Simulation summary

Q: What does r2SCAN+D3(BJ) give for HfSn₄S₈Se₂ (C2/m) ((001)-plane biaxial strain: -3%)?
A: The volume per atom is 23.0 Å³ per atom.

Q: What does r²SCAN give for In₂Ga₂GeO₈ (C2/m) ((001)-plane biaxial strain: -2%)?
A: The volume per atom is 12.2 Å³ per atom.

Q: What does r²SCAN give for niobium digermanide (Pnma)?
A: The volume per atom is 17.0 Å³ per atom.

Task: estimate the MACE-MPA-0 (machine-learned potential) result for TaNi₃AlGa (Pmmm).
Answer: volume per atom 12.9 Å³ per atom

Task: estimate the PET-OMat-S (machine-learned potential) result for Ta₂Nb₂CrN₅ (P6̄m2).
Answer: volume per atom 10.6 Å³ per atom

Task: estimate the vdW-DF-C09 result for CaIr₂In₂ (I4/mmm) (uniaxial strain ε = +3% along [001]).
Answer: volume per atom 21.6 Å³ per atom

Task: estimate the PET-OMat-S (machine-learned potential) result for Sc₃Ag₃ReSe₈ (R3̄m).
Answer: volume per atom 23.3 Å³ per atom

Q: What does PBEsol give for Ca₃ScAu₄ (P4/mmm) ((001)-plane biaxial strain: -4.5%)?
A: The volume per atom is 20.9 Å³ per atom.

Task: estimate the SevenNet-l3i5+D3(BJ) (machine-learned potential) result for C₄H₆N₄O₃S₂ (P1̄).
Answer: volume per atom 10.7 Å³ per atom
In the lab, it shows a volume of 10.81 Å³/atom (100 K, diffraction).

Q: What does SevenNet-0 (machine-learned potential) give for Ni₂Co₃RuSi₄ (P2/m)?
A: The volume per atom is 12.1 Å³ per atom.

Task: estimate the EAM (force field) result for CoAgAl₅ (R3m) (remark: doubtful: it relaxed to a cell whose proportions differ from the given one's by over 8%).
Answer: volume per atom 15.8 Å³ per atom

Task: estimate the MACE-MPA-0+D3(BJ) (machine-learned potential) result for C₆H₆S₆ (P2₁/c) (under an applied pressure of 3 GPa).
Answer: volume per atom 12.3 Å³ per atom
In the lab, C6H6S6 (P21/c) at ambient pressure shows a volume of 13.81 Å³/atom (293 K, diffraction).

Task: estimate the MACE-MPA-0 (machine-learned potential) result for Lu₃PdNi₂ (P4/mmm) ((100)-plane biaxial strain: -2%).
Answer: volume per atom 18.5 Å³ per atom

Q: What does r2SCAN+D3(BJ) give for VSeS (R3̄m) (remark: doubtful: a missing or small moment may come from starting with too little spin, or none)?
A: The volume per atom is 18.6 Å³ per atom.

Q: What does r2SCAN+rVV10 give for W5CoRu5Pt (Imm2)?
A: The volume per atom is 14.2 Å³ per atom.

Task: estimate the PET-OMAD-S (machine-learned potential) result for Pd₂In₃ (P3̄m1) ((101̄0)-plane biaxial strain: -1%).
Answer: volume per atom 19.4 Å³ per atom

Task: estimate the PBEsol result for HfZr3Co4Ni4In4 (P-43m).
Answer: volume per atom 14.9 Å³ per atom

Q: What does r²SCAN give for Hf₄Ta₄MnRu₇ (P4̄3m)?
A: The volume per atom is 16.0 Å³ per atom.

Task: estimate the r²SCAN result for Ag₂SiS₃ (P2₁/c) ((001)-plane biaxial strain: +3%).
Answer: volume per atom 21.9 Å³ per atom

Q: What does EAM (force field) give for Co₃Ni (P6₃/mmc) (under an applied pressure of 8 GPa)?
A: The volume per atom is 10.6 Å³ per atom.

Task: estimate the MACE-MPA-0 (machine-learned potential) result for V₂CSn (Ama2).
Answer: volume per atom 15.8 Å³ per atom

Q: What does MACE-MPA-0 (machine-learned potential) give for AlPO₂Se₂ (P1)?
A: The volume per atom is 21.7 Å³ per atom.

Task: estimate the PET-OMat-S (machine-learned potential) result for Sn₅Pb₄Si₃ (P3m1) ((112̄0)-plane biaxial strain: +1.5%).
Answer: volume per atom 35.0 Å³ per atom

Q: What does r²SCAN give for La₂NiPtGa₄Al₈ (I4/mmm)?
A: The volume per atom is 18.4 Å³ per atom.

Task: estimate the r²SCAN result for YAlCO (R-3m) (-2.4% uniaxial strain along [11-20]).
Answer: volume per atom 13.2 Å³ per atom

Task: estimate the r²SCAN result for Mg₆STe₅ (P3m1).
Answer: volume per atom 31.7 Å³ per atom

Task: estimate the GAM result for SnNi₃S₄ (P4̄3m).
Answer: volume per atom 19.0 Å³ per atom

Q: What does PET-OMat-S (machine-learned potential) give for Sr2Mg2ZnHg3Si4 (Cm)?
A: The volume per atom is 22.4 Å³ per atom.

Q: What does HSEsol give for Hf₃Mn₂Ag (P4/mmm) (under an applied pressure of 5 GPa)?
A: The volume per atom is 16.2 Å³ per atom.

Q: What does HSE06 give for Fe₂PdAlC (P4/mmm) (remark: doubtful)?
A: The volume per atom is 12.3 Å³ per atom.

Q: What does r2SCAN+D3(BJ) give for Hf₂ZrTiSe₈ (P2)?
A: The volume per atom is 24.4 Å³ per atom.

Q: What does PET-OMat-S (machine-learned potential) give for Pd₃Si₄ (C2/m) ((001)-plane biaxial strain: +1%)?
A: The volume per atom is 16.1 Å³ per atom.